Compound  Space group  Case  measured  Method  Computed band gap [eV]
orthorhombic tridymite (SiO$_{2}$)  C222$_{1}$, orthorhombic  +1% uniaxial strain along [100], other dimensions held  unstrained SiO2 (amorphous): band gap 8.9 eV (approximate)  PBEsol  5.50
ScIr  Pm$\bar{3}$m, cubic  on the lattice of LuIr  -  r²SCAN  0.00
AgAu2N  P4/mmm  +1% biaxial strain in the (001) plane, other dimensions held  -  HSE06+D3(BJ)  0.75
LaAlO3  Imma  +3.38% shear strain between [100] and [010]  unstrained LaAlO3 (perovskite, R-3c): band gap 5.6 eV  HSE06@PBE  5.97
KScZr$_{2}$O$_{6}$  Amm2, orthorhombic  at 8 GPa  -  PBE  3.57
ordered Hf$_{0.5}$Zr$_{0.5}$O$_{2}$  R$\bar{3}$m, rhombohedral  -  -  HSE06@PBE  5.48
Pb$_{2}$ZrTiO$_{6}$  Fm$\bar{3}$m, cubic  at 2.5 GPa  -  r²SCAN  2.78
ScGaO$_{3}$  R32, rhombohedral  -  -  revPBE  3.75
ordered Sc$_{0.5}$Al$_{0.5}$N  P$\bar{6}$m2, hexagonal  +4.5% shear strain between [1-100] and [0001]  -  B3LYP  3.50
CeOS  F-43m  -  -  HSE06  2.29
α-Ti  P6$_{3}$/mmc, hexagonal  +1% biaxial strain in the (0001) plane, other dimensions held  unstrained Ti (P63/mmc): band gap 0 eV (a metal, no gap)  PBE  0.00
ordered HfS$_{0.25}$Se$_{1.75}$  P3m1, trigonal  -1% biaxial strain in the (0001) plane  -  HSE06@PBE  1.01
ordered ZnSe$_{0.75}$Te$_{0.25}$  P3m1, trigonal  -  -  HSE06@PBE  1.41
BaZnOS  Cmcm, orthorhombic  -2% uniaxial strain along [100]  unstrained BaZnOS (Cmcm): optical gap 3.9 eV (give or take 0.3, at an unstated temperature, by diffuse-reflectance spectroscopy)  HSE06  3.43
CdI2-type HfSe$_{2}$  -  +1.6% biaxial strain in the (0001) plane, other dimensions held  unstrained HfSe2 (P-3m1): band gap 1.1 eV  GLLB-SC  1.06
Ti$_{2}$Ni$_{2}$AlP  R3m, rhombohedral  on the lattice of Ti2Pt2AlP  -  r²SCAN  0.55
Na4RuIrO6  C2  at 4 GPa  -  PBE  0.22
ordered Hf$_{0.25}$Zr$_{0.75}$N  C2/m, monoclinic  +2.4% uniaxial strain along [100]  -  PBEsol  0.00
ordered Ge$_{0.2}$Si$_{0.8}$  R3m, rhombohedral  -  Ge0.2Si0.8 (alloy, amorphous): optical gap 1.62 eV (film, hydrogenated (a-Si1-xGex:H), glow discharge)  GFN1-xTB (tight binding)  0.25
YGaAlN3  P3m1  on the lattice of YScAlN3  -  PBE  1.09
InAlN2  P3m1  P3m1 order with 25% unlike pairs  Al0.5In0.5N (alloy, wurtzite, P63mc): optical gap 2.56 eV (film, sputtered on sapphire, degenerate n-type 10^20-10^21 cm-3, Burstein-Moss shifted)  HSE06  1.63
PbF$_{2}$  Fm$\bar{3}$m, cubic  -  band gap 5.0 eV (CaF2 type, approximate)  LDA  4.25
SnMgSe$_{2}$  P4mm, tetragonal  -  -  HSE06@PBE  0.86
C$_{3}$Hf$_{3}$N$_{8}$  Imm2, orthorhombic  -  -  PBE  0.00
cubic Ag$_{2}$O  Pn$\bar{3}$m, cubic  -0.8% uniaxial strain along [110]  unstrained Ag2O (Pn-3m): band gap 1.2 eV (300 K)  HSE03  0.86
RbLaS2  R-3m  +0.8% uniaxial strain along [0001]  RbLaS2 (R-3m): band gap 3.84 eV (doped, band edge in photoluminescence excitation)  r²SCAN  2.88
BaSrHfNbO$_{6}$  F$\bar{4}$3m, cubic  -  -  PW91  0.00
Ti₃ReS₄Se₄  P6̄m2  -  -  LDA  0.00
HfSiC$_{2}$  P3m1, trigonal  -  -  LDA  0.80
MgCdZn4O6  R3  -  -  PW91  1.00
zinc-blende Si$_{0.5}$Ge$_{0.5}$  -  +1.12% shear strain between [110] and [001]  Si0.5Ge0.5 (alloy, amorphous): optical gap 1.43 eV (film, hydrogenated a-Si,Ge:H, about 50 at.% Ge, magnetron sputtered, Tauc plot)  revPBE  0.64
Te-I  -  +1.5% biaxial strain in the (10-10) plane  unstrained Te (P3121): band gap 0.34 eV (crystalline Te)  PBEsol+D3  0.00